Computed values

Within HSE12s, Heusler NbNi$_2$Sn is found to have a calculated E$_g$ of 0.00 eV. In experiments on NbNi2Sn (Fm-3m), the band gap is 0 eV (a metal, no gap).

The neutral V$_{\mathrm{Fe}}$ defect (site 1 of 4) in Fe$_{15}$Si in Pm$\bar{3}$m, No. 221 (32 atoms/cell) was studied in PBEsol+DMFT, where its largest lasting magnetic moment of any d shell in the paramagnetic regime equals 2.119 μB and its max. instantaneous d moment equals 2.503 μB.